Q: What does LDA give for TiGe (Cmmm) (on the lattice of TiSi)?
A: The calculated band gap is 0.00 eV.

Task: estimate the PBEsol result for BiO₂Sm₂ (#139).
Answer: calculated band gap 0.00 eV

Task: estimate the PBEsol result for Pb2IrBiO6 (R-3).
Answer: elastic Debye temperature 277.3 K

Q: What does PET-OMat-S (machine-learned potential) give for Au₂CuSn (#225) (at 4 GPa)?
A: The volume is 17.6 Å³ per atom.

Task: estimate the PET-OMat-S (machine-learned potential) result for Zr6IrBiSb (P-62c).
Answer: formation energy -0.57 eV per atom

Task: estimate the HSE06+D3(BJ) result for C₁₈H₁₀O₂ (#14).
Answer: calculated smallest direct gap 3.587 eV

Task: estimate the r²SCAN-L result for ordered ScTe₀.₅Se₀.₅ (#123).
Answer: calculated band gap 0.00 eV

Task: estimate the AM05 result for O₈Pd₄Sr (#166).
Answer: volume 15.0 Å³ per atom

Q: What does MS1 give for MgPdY (#189)?
A: The volume is 21.7 Å³ per atom.

Task: estimate the HSE06 result for Mo₇Nb (#123) (at 10 GPa).
Answer: density of states within about 0.2 eV of the Fermi level 0.382 states/eV per atom

Task: estimate the HSE06+D3(BJ) result for C₂₂H₁₂Se₄ (#2).
Answer: volume 11.3 Å³ per atom

Q: What does SOGGA give for rock-salt YN (Fm-3m) (+1.6% biaxial strain in the (110) plane)?
A: The volume is 14.6 Å³ per atom.
Experiment gives unstrained YN (Fm-3m) a volume of 14.50 Å³/atom (diffraction).